DFT results

DFT (PBEsol) predicts that BeO (beryllium oxide) (F-43m, no. 216) ((110) in-plane biaxial strain of +2%) has an average volume per atom of 7.0 A^3/atom. In experiments on unstrained BeO (P63mc), the volume is 6.90 Å³/atom (diffraction).